Experiment gives In1 P1 (F-43m) a bulk modulus of 71 GPa (cubic). We ran PBE on In1 P1 and found that its bulk modulus is 60 GPa. We ran MACE-MPA-0 (machine-learned potential) on trigonal Mg1 O2 Zn1 (P3m1) (ordering with P3m1 symmetry, 33% of pairs unlike) and found that its volume is 12 Å³/atom. We ran r2SCAN+rVV10 on PtNi3Si4 (Pm) and found that its energy of formation is -0.5 eV/atom. When orthorhombic Nb3 O8 Zr1 (Pmm2) is calculated with SevenNet-0 (machine-learned potential), the volume is 19 Å³/atom. When tetragonal Ir2 Ni1 Si6 (I4/mmm) is calculated with r2SCAN, the density is 7.769 g/cm³, the mean distance to the nearest neighbour is 2.400 Å, the lattice constant a is 3.941 Å, the lattice constant c is 16.84 Å and the mean distance from the Ir site to its 8 nearest neighbours is 2.450 Å. In experiments on Hg1 In2 Te4 (I-4), the volume is 33.81 Å³/atom (diffraction). When monoclinic Hg1 In2 Te4 (C2) is calculated with PBEsol, the volume is 34 Å³/atom. We ran WC on GaAlBN3 (C2221) and found that its mean electron mass is 0.37 m_e. We ran PBE on trigonal Cd1 Mg1 S1 Se1 (P3m1) and found that its mean electron mass is 0.16 m_e. When trigonal Ge2 Mg1 O5 Zr1 (P3m1) ((0001)-plane biaxial strain: +1.5%) is calculated with LDA, the hole mass (harmonic mean over directions) is 3.811 m_e. We ran PBE on MnGeO4 (Cmmm) (+3% shear strain between [001] and [010]) and found that its calculated band gap is 0.4 eV. When orthorhombic Si1 Ti1 (Cmmm) is calculated with PBE, the density of states within about 0.2 eV of the Fermi level is 0.569 states/eV per atom. When rhombohedral B1 Be2 F2 K1 O3 (R32) is calculated with LDA, the mean electron mass is 0.57 m_e. Measurements on CsCl (Pm-3m) find a volume of 34.84 Å³/atom (diffraction). When α-CsCl is calculated with PET-MAD-S 1.6 (machine-learned potential), the volume is 35 Å³/atom. When tetragonal Al4 Ba1 (I4/mmm) ((001)-plane biaxial strain: +1.5%) is calculated with RPBE, the volume is 25 Å³/atom. When orthorhombic Al2 Ti1 (Cmmm) ((001)-plane biaxial strain: +1.5%) is calculated with r2SCAN, the calculated band gap is 0.0 eV. We ran PBEsol on tetragonal Nb1 O4 Ti1 (I-4m2) (under 7.5 GPa) and found that its volume is 11 Å³/atom. When orthorhombic C6 Ni3 Sc2 (Cmmm) is calculated with PBE, the calculated gap between filled and empty bands at the mesh's k-points, which can be wider than the band gap (0 if under 0.1 eV) is 0.00 eV. When a free-standing 2D crystal of Ga1 In2 Se3 (uniaxial ε = -0.5% along the shortest lattice translation) is calculated with PBEsol, the energy relative to the unstrained cell is 0.165 meV/atom and the uniaxial stress, positive in tension is -0.284 N/m. In experiments on PbSe (Fm-3m), the volume is 28.67 Å³/atom (298 K, diffraction). When clausthalite (PbSe) is calculated with rev-vdW-DF2, the volume is 29 Å³/atom. When In8PAs7 (R3) (+1.5% uniaxial strain along [1-100]) is calculated with PET-OMat-S+D3(BJ) (machine-learned potential), the energy relative to the unstrained cell is 1.121 meV/atom and the uniaxial stress, positive in tension is 0.959 GPa. We ran PBEsol on tetragonal Ge1 Ni1 Pd1 (P4/nmm) ((001)-plane biaxial strain: +1.5%) and found that its strain normal to the (001) plane is -1.303 %. When Mn4SeTe3 (P4mm) (-1% biaxial strain in the (001) plane) is calculated with r2SCAN+rVV10, the calculated band gap is 0.8 eV. When a free-standing 2D crystal of Ge1 Sb4 Sn1 Te8 (uniaxial strain of +1.6% in the sheet plane, transverse to the shortest primitive vector, no Poisson relaxation) is calculated with PBE (remark: doubtful), the electron affinity is 5.0 eV. In the lab, unstrained Cd1 S1 (wurtzite, P63mc) shows a band gap of 2.53 eV (300 K). When cubic Cd1 S1 (Fm-3m) (constrained to the CaS lattice) is calculated with PBE, the calculated band gap is 0.2 eV.